DFT results

- Ag5CuIn2 [Pmm2]: PBE atomic volume 18.3 Å^3/atom
- Y<sub>2</sub>TaAsO<sub>8</sub> [Cm, #8], biaxially strained by -2% in the (100) plane: r2SCAN (remark: doubtful) hole effective mass m<sub>h</sub>* harmonically averaged over directions 3.584 mₑ
- Sn2S3Se, sheet, +1.5% uniaxial strain along a shortest lattice vector: PBEsol E<sub>vac</sub> − E<sub>VBM</sub> 6.28 eV
- LaScGa<sub>2</sub>O<sub>6</sub> [P4/mmm, #123]: PBE density 6.095 g/cc, average nearest-neighbor distance 2.069 Å, a-axis lattice constant 3.854 Å, unit cell dimension c 7.690 Å, average Sc-site bond length (12 nearest neighbors) 2.685 Å
- Zn<sub>3</sub>S<sub>2</sub>Se [I-4m2, #119]: PBEsol density 4.650 g/cc, average nearest-neighbor distance 2.344 Å, a-axis lattice constant 3.853 Å, unit cell dimension c 16.32 Å, average Zn-site bond length (4 nearest neighbors) 2.359 Å
- Ti<sub>3</sub>CN<sub>2</sub> [Immm, #71], biaxially strained by -2.4% in the (010) plane: GFN1-xTB (tight binding) E(ε) − E(0) 15.13 meV/atom, average in-plane stress (σ<sub>xx</sub> + σ<sub>yy</sub>)/2 (tensile > 0) -11.43 GPa
- AlTaO<sub>4</sub> (aluminium tantalate) [P-4m2, #115], at p = 4.5 GPa: PBE calculated energy gap 3.12 eV
- MnCu<sub>2</sub>As [I4<sub>1</sub>/amd, #141]: PBE largest single-site spin moment (m<sub>max</sub>) 3.380 μ_B
- Bi<sub>4</sub>NI [P3m1, #156]: rev-vdW-DF2 atomic volume 28.7 Å^3/atom
- ThCr2Si2-type LaPd<sub>2</sub>As<sub>2</sub>, biaxially strained by -1% in the (001) plane: LDA lowest optical phonon frequency at Γ (imaginary shown as negative) 49.33 1/cm
- SnSi<sub>2</sub> [C2/m, #12], +1% uniaxial deformation along [001]: PBEsol atomic volume 24.0 Å^3/atom
- Hg<sub>2</sub>MnF<sub>4</sub> [Pbam, #55]: PBE+U a-axis lattice constant 7.980 Å, cell parameter along the b axis 8.877 Å, unit cell dimension c 3.506 Å
- In<sub>2</sub>PAs [P3m1, #156], biaxially strained by +2% in the (0001) plane: r2SCAN (remark: without LO-TO splitting) highest optical phonon frequency at Γ 321 1/cm
- TaTi<sub>3</sub>N<sub>4</sub> [Pmm2, #25]: PBEsol density 8.016 g/cc, average nearest-neighbor distance 2.146 Å, a-axis lattice constant 2.891 Å, cell parameter along the b axis 5.455 Å, unit cell dimension c 5.000 Å, average Ti-site bond length (6 nearest neighbors) 2.151 Å
- In<sub>2</sub>AlN<sub>2</sub>As [Pm, #6], biaxially strained by -0.8% in the (010) plane: revPBE electronic DOS in a window of about ±0.4 eV centered on the Fermi energy 0.095 states/eV per atom
- Na<sub>2</sub>PbSnO<sub>4</sub> [P-6m2, #187]: PBEsol (remark: doubtful: it includes the strain energy of another functional's geometry) ΔE<sub>f</sub> -1.38 eV/atom
- WRuN [P4/nmm, #129], +2.4% strain along [100], no Poisson relaxation: LDA electronic DOS in a window of about ±0.2 eV centered on the Fermi energy 0.729 states/eV per atom
- rhombohedral aluminium carbide: PBEsol (remark: without LO-TO splitting) highest optical phonon frequency at Γ 857 1/cm; vs experimental value: highest zone-centre phonon 864.4 cm⁻¹ (powder, Raman)
- NaLiTa<sub>2</sub>O<sub>6</sub> [R3, #146]: HSE06@PBE calculated E<sub>g</sub> (direct) 5.236 eV
- NbMo<sub>2</sub> [P-3m1, #164], biaxially strained by +1.2% in the (0001) plane: rSCAN calculated energy gap 0.00 eV
- Ga<sub>3</sub>AlIn<sub>2</sub>N<sub>6</sub> [P31m, #157]: PBE electron effective mass m* 0.15 mₑ
- Cu2GaAlSe4 [I-4]: PBEsol+D3 ΔE<sub>f</sub> -0.48 eV/atom
- CaIn<sub>2</sub>AsP [P6<sub>3</sub>mc, #186]: SevenNet-0 (machine-learned potential) atomic volume 26.5 Å^3/atom
- ZnGeO<sub>2</sub> [Cmc2<sub>1</sub>, #36]: GW (G0W0@PBE) calculated energy gap 2.20 eV